trigonal In₈N₅P₃ (P3m1) by PET-OMat-S (machine-learned potential) → compression modulus 84 GPa
Na2TaNbO6 (P4/mmm) by GGA-PBEsol → compression modulus 201 GPa
monoclinic H₂InFeO₄ (Pm) by MACE-MPA-0 (machine-learned potential) (remark: not the ground state) → compression modulus 120 GPa
orthorhombic ordered ZnSe₀.₇₅Te₀.₂₅ (Pmm2) by DFT-LDA → compression modulus 67 GPa
rhombohedral lanthanum aluminum oxide (R3̄c) by GGA-PBE → compression modulus 180 GPa; vs measured: bulk modulus = 190 GPa
trigonal ordered Sn₁.₅Ge₀.₅C (P3m1) by PET-OMAD-S (machine-learned potential) → compression modulus 89 GPa
zinc-blende AlP (F-43m) by GFN1-xTB (tight binding) → compression modulus 69 GPa; vs measured: bulk modulus = 95 GPa
rhombohedral ordered In₀.₈Al₀.₂As (R3m) by PET-OMAD-S+D3(BJ) (machine-learned potential) → compression modulus 62 GPa
trigonal Hf₃S₅Se (P3m1) by PET-OMAD-S+D3(BJ) (machine-learned potential) → compression modulus 48 GPa
orthorhombic tungsten chromium boride WCr₂B₃ (Cmcm) by SevenNet-0 (machine-learned potential) → compression modulus 315 GPa
tetragonal ordered Hf₂TiSi₀.₅Ge₀.₅O₈ (P4̄m2) by PET-OMat-S (machine-learned potential) → compression modulus 203 GPa
Ga4InAs5 (R3m) by PET-OMAD-S (machine-learned potential) → compression modulus 60 GPa
orthorhombic lead nickel oxide PbNi₂O₃ (Cmmm) by MACE-MPA-0 (machine-learned potential) (remark: doubtful: it relaxed to a cell whose proportions differ from the given one's by over 8%) → compression modulus 104 GPa
FeMn3 (Pm-3m) by GGA-PBE (remark: doubtful) → compression modulus 284 GPa
bcc barium metal by GGA-PBEsol → compression modulus 9 GPa; vs measured: bulk modulus = 10.3 GPa (bcc)
CaMg2Sb2 (P-3m1) by WC → compression modulus 42 GPa
Ba3Ti2SnO9 (P4/mmm) by rigid-ion Morse (force field) → compression modulus 159 GPa
L12 Ag₃Au by GGA-PBEsol → compression modulus 132 GPa
indium(III) arsenide (InAs) by GGA-PBEsol → compression modulus 56 GPa; vs measured: bulk modulus = 58 GPa (cubic)
BaSrHf2O6 (Fm-3m) by GGA-PBEsol → compression modulus 170 GPa
trigonal SiSSe (P3m1), on the lattice of GeSSe by PBE+D3(BJ) → compression modulus 30 GPa
hexagonal titanium niobium boride TiNbB₄ (P6/mmm) by PET-OMAD-S (machine-learned potential) → compression modulus 245 GPa
Ti3Mo3Al2C4 (P3m1) by MACE-MPA-0 (machine-learned potential) → compression modulus 202 GPa
hcp cadmium metal by PET-OMat-S (machine-learned potential) → compression modulus 41 GPa; vs measured: bulk modulus = 46 GPa (298 K)
orthorhombic lanthanum platinum aluminum germanide La₂PtAlGe₂ (Imm2) by PET-OMAD-S (machine-learned potential) → compression modulus 80 GPa
Pt3Al (Pm-3m) by GGA-PBEsol → compression modulus 255 GPa
cubic intermetallic Co₂FeCd (Fm3̄m) by SevenNet-0 (machine-learned potential) → compression modulus 174 GPa
pyrophanite (manganese(II) titanate) (R3̄) by SevenNet-0 (machine-learned potential) → compression modulus 148 GPa; vs measured: bulk modulus = 170 GPa
α-HScO₂ (Pnma) by SevenNet-0 (machine-learned potential) → compression modulus 95 GPa; vs measured: bulk modulus = 101 GPa (powder, in situ X-ray diffraction to 4.12 GPa)
tetragonal NbVCSi (P4/mmm) by MACE-MPA-0 (machine-learned potential) → compression modulus 177 GPa
cubic intermetallic ThSn₃ (Pm3̄m), on the lattice of ThRh3 by r2SCAN meta-GGA → compression modulus 393 GPa
MgBi2TiS6 (R3) by PET-OMat-S (machine-learned potential) → compression modulus 53 GPa